Simulation summary

formula & symmetry & system & theory & remark & result & observed \\
\hline
AgGaTe2 & I-42d & - & PBEsol & - & Voigt–Reuss–Hill shear modulus 18.25 GPa; VRH Young's modulus 48.71 GPa; elastic stiffness c11 65.72 GPa; elastic stiffness c12 41.59 GPa; elastic stiffness c13 41.45 GPa & - \\
ScAlO$_3$ & Cm & uniaxially strained by -0.8% along [100] & HSE06 & - & computed band gap 4.9 eV & - \\
GeSi7 & I-42m & - & LDA & - & K$_0$ 90 GPa & - \\
Ga2AlAs3 & Imm2 & +1.6% biaxial strain in the (001) plane & GFN1-xTB (tight binding) & - & cell volume per atom 24 Å³/atom & - \\
LuYO$_3$ & P3m1 & using the LaYO$_3$ cell parameters & LDA & - & ε$_s$ 54 & - \\
HfZr$_2$VN$_4$ & P4mm & +1% biaxial strain parallel to (001) & MACE-MPA-0 (machine-learned potential) & - & strain energy per atom 3.354 meV atom⁻¹; mean biaxial stress (tension positive) 4.604 GPa & - \\
Li$_2$TaAsO$_6$ & P4/m & - & MS2 & - & electron band mass 0.34 m₀ & - \\
Ta$_3$Mo$_2$C$_5$ & Immm & +2% biaxial strain parallel to (100) & MACE-MPA-0 (machine-learned potential) & - & strain energy per atom 17.08 meV atom⁻¹; mean biaxial stress (tension positive) 12.09 GPa & - \\
YCo3B2 & P6/mmm & +3% biaxial strain in the (0001) plane & WC & - & mean density of states in a window of roughly ±0.2 eV centred on E$_F$ 0.571 states/eV per atom & - \\
B2AlP3 & P3m1 & - & SCAN & doubtful: it includes the strain energy of another functional's geometry & ΔE$_f$ -0.3 eV per atom & - \\
AgCoGaF$_6$ & P321 & - & PBE+U & - & cell volume per atom 13 Å³/atom & - \\
In2BP3 & P3m1 & - & MS2 & doubtful: it includes the strain energy of another functional's geometry & ΔE$_f$ 0.1 eV per atom & - \\
HfZr$_2$SiO$_8$ & C2/m & uniaxially strained by -1% along [100] & PET-OMat-S+D3(BJ) (machine-learned potential) & - & strain energy per atom 0.510 meV atom⁻¹; stress along the uniaxial loading direction (positive for tension) -1.394 GPa & - \\
MoW$_2$ & P$\bar{3}$m1 & - & PBEsol & - & basal-plane ρλ 7.427 10⁻¹⁶ Ω m²; ρλ along the c-axis 7.399 10⁻¹⁶ Ω m² & - \\
ZrVC2 & R-3m & - & SCAN & - & mean density of states in a window of roughly ±0.2 eV centred on E$_F$ 0.432 states/eV per atom; Fermi-surface average of v$_F$ 4.176 10⁵ m/s & - \\
SrZrTe$_6$ & - & isolated sheet & PBE & - & mean density of states in a window of roughly ±0.2 eV centred on E$_F$ 0.380 states/eV per atom & - \\
VWCN & Pmm2 & - & MACE-MPA-0 (machine-learned potential) & without LO-TO splitting & highest-frequency Γ mode without LO–TO splitting 489 1/cm & - \\
ScGaO$_3$ & P6$_3$/mmc & -1% biaxial strain parallel to (0001) & PBEsol & - & a-axis length 3.256 Å; cell length c 11.85 Å; density 4.964 g cm⁻³; mean nearest-neighbour distance 1.964 Å; d$_{min}$(Ga–first shell) 1.880 Å; longest Ga–neighbour distance in the first coordination sphere 1.966 Å & - \\
SnSi$_2$ & P6/mmm & - & PBE & - & ΔE$_f$ 0.4 eV per atom & - \\
Ba$_2$ZrTiO$_6$ & P4/mmm & uniaxially strained by +1% along [001] & r²SCAN & - & electron band mass 0.68 m₀ & - \\
Al$_3$PN$_2$ & Cmc2$_1$ & - & LDA & - & electron band mass 0.38 m₀ & - \\
alpha-CsCl & Pm$\bar{3}$m & +1.5% biaxial strain parallel to (001) & LDA & - & cell volume per atom 32 Å³/atom & unstrained CsCl (Pm-3m): volume 35.04 Å³/atom (diffraction) \\
TaWTe4 & P-6m2 & - & LAK & doubtful: it includes the strain energy of another functional's geometry & ΔE$_f$ -0.1 eV per atom & - \\
CrMoN$_2$ & Cm & - & PBE & doubtful: it includes the strain energy of another functional's geometry & ΔE$_f$ -0.1 eV per atom & - \\